{"compound": "aluminum nitride", "space_group": "Fm-3m", "system": "-1.5% axial strain in the [001] direction", "method": "DFT-r2SCAN", "cell volume per atom [Å³/atom]": 8, "experimental value": "unstrained AlN (P63mc): volume 10.43 Å³/atom (diffraction)"}
{"compound": "ordered Ga1.5Al0.5NAs", "space_group": "Pm", "system": "(001) biaxial strain, ε = -1%", "method": "PET-OMat-S (machine-learned potential)", "cell volume per atom [Å³/atom]": 17}
{"compound": "Ti5Te4", "space_group": "I4/m", "system": "at 0.5 GPa", "method": "PET-OMAD-S (machine-learned potential)", "cell volume per atom [Å³/atom]": 21, "experimental value": "Ti5Te4 (I4/m) at ambient pressure: volume 21.65 Å³/atom (diffraction)"}
{"compound": "ordered Zn0.75Hg0.25Se", "space_group": "Pmm2", "system": "Pm site ordering", "method": "Stillinger-Weber (force field)", "cell volume per atom [Å³/atom]": 24}
{"compound": "YNi4B", "space_group": "P6/mmm", "system": "at 2.5 GPa", "method": "DFT-r2SCAN", "cell volume per atom [Å³/atom]": 12}
{"compound": "MnSbS2Br", "space_group": "C2/m", "system": "-2% biaxial strain in the (001) plane", "method": "DFT-PBEsol", "cell volume per atom [Å³/atom]": 21, "experimental value": "unstrained MnSbS2Br (C2/m): volume 23.38 Å³/atom (diffraction)"}
{"compound": "MoVTe4", "space_group": "P-3m1", "system": "(0001) biaxial strain, ε = +1%", "method": "r2SCAN+rVV10", "cell volume per atom [Å³/atom]": 26}
{"compound": "Al3SbAs2", "space_group": "P-3m1", "method": "rVV10", "cell volume per atom [Å³/atom]": 21}
{"compound": "HfZr2Cu", "space_group": "P4/mmm", "method": "WC", "cell volume per atom [Å³/atom]": 19}
{"compound": "Y2MnPt3Si4", "space_group": "P-4m2", "method": "DFT-r2SCAN", "cell volume per atom [Å³/atom]": 17}
{"compound": "ZrCoNiZn", "space_group": "F222", "system": "-1.5% biaxial strain in the (110) plane", "method": "DFT-PBEsol", "remark": "doubtful: it relaxed to a cell whose proportions differ from the given one's by over 8%", "cell volume per atom [Å³/atom]": 13}
{"compound": "C6H6AlIO2", "space_group": "P-1", "method": "HSE06+D3", "cell volume per atom [Å³/atom]": 12}
{"compound": "Au8Ag", "space_group": "I4/mmm", "method": "DFT-HSE06", "cell volume per atom [Å³/atom]": 18}
{"compound": "L10 MnGa", "space_group": "P4/mmm", "system": "+1% axial strain in the [110] direction", "method": "DFT-PBEsol", "remark": "not the ground state", "cell volume per atom [Å³/atom]": 13}
{"compound": "Ti4RuRh", "space_group": "P4/mmm", "method": "DFT-r2SCAN", "cell volume per atom [Å³/atom]": 15}
{"compound": "indium nitride", "space_group": "P4_2/mnm", "system": "(001) biaxial strain, ε = -0.5%", "method": "DFT-HSE06", "cell volume per atom [Å³/atom]": 16, "experimental value": "unstrained InN (P63mc): volume 15.39 Å³/atom (diffraction)"}
{"compound": "Zr2Ir3CuSi4", "space_group": "P-4m2", "system": "+3% biaxial strain in the (001) plane", "method": "MACE-MPA-0 (machine-learned potential)", "cell volume per atom [Å³/atom]": 16}
{"compound": "bismuth monotelluride", "space_group": "Fm-3m", "system": "(001) biaxial strain, ε = +1.5%", "method": "GFN1-xTB (tight binding)", "cell volume per atom [Å³/atom]": 31, "experimental value": "unstrained BiTe (Fm-3m): volume 33.85 Å³/atom (diffraction)"}
{"compound": "C12H9NOS2", "space_group": "P2_1/c", "system": "at 1 GPa", "method": "r2SCAN+D3(BJ)", "cell volume per atom [Å³/atom]": 10, "experimental value": "C12H9NOS2 (P21/c) at ambient pressure: volume 11.04 Å³/atom (100 K, diffraction)"}
{"compound": "Zn2InSn2", "space_group": "I4/mmm", "method": "HSEsol+SOC", "cell volume per atom [Å³/atom]": 23}
{"compound": "Ni2Au2In3Sn", "space_group": "Pmm2", "method": "PET-OMat-S (machine-learned potential)", "cell volume per atom [Å³/atom]": 19}
{"compound": "Sr3In4O9", "space_group": "R32", "method": "DFT-r2SCAN", "cell volume per atom [Å³/atom]": 15}
{"compound": "RuCo2Ni2Si10", "space_group": "R3m", "system": "(0001) biaxial strain, ε = -2.4%", "method": "MACE-MPA-0 (machine-learned potential)", "cell volume per atom [Å³/atom]": 13}
{"compound": "Sr2AuZn2Sb3", "space_group": "P6_3/mmc", "system": "at 0.5 GPa", "method": "vdW-DF2", "cell volume per atom [Å³/atom]": 31}
{"compound": "Sn3Se4", "space_group": "C2/m", "method": "MACE-MPA-0 (machine-learned potential)", "cell volume per atom [Å³/atom]": 29}
{"compound": "Cd4Bi3SbO14", "space_group": "C2/m", "method": "SevenNet-l3i5 (machine-learned potential)", "cell volume per atom [Å³/atom]": 14}
{"compound": "Zr3S2Se2Te2", "space_group": "P3m1", "system": "P3m1 order with 33% unlike pairs", "method": "rev-vdW-DF2", "cell volume per atom [Å³/atom]": 26}
{"compound": "selenium dioxide", "space_group": "P2_12_12_1", "system": "at 3 GPa", "method": "HSE06+D3", "cell volume per atom [Å³/atom]": 13, "experimental value": "SeO2 (P42/mbc) at ambient pressure: volume 14.75 Å³/atom (286 K, diffraction)"}
{"compound": "Ni5CoPd3Pt", "space_group": "Pmm2", "method": "DFT-PBEsol", "cell volume per atom [Å³/atom]": 12}
{"compound": "C48H20Cl4", "space_group": "P-1", "method": "PET-MAD-S 1.6+D3(BJ) (machine-learned potential)", "cell volume per atom [Å³/atom]": 11, "experimental value": "volume 10.75 Å³/atom (200 K, diffraction)"}
{"compound": "Fe3Cu2", "space_group": "R-3m", "method": "EAM (force field)", "remark": "not the ground state", "cell volume per atom [Å³/atom]": 12}
{"compound": "polonium", "space_group": "P3_221", "method": "PET-MAD-S 1.6 (machine-learned potential)", "cell volume per atom [Å³/atom]": 38, "experimental value": "Po (Pm-3m): volume 37.43 Å³/atom (283 K, diffraction)"}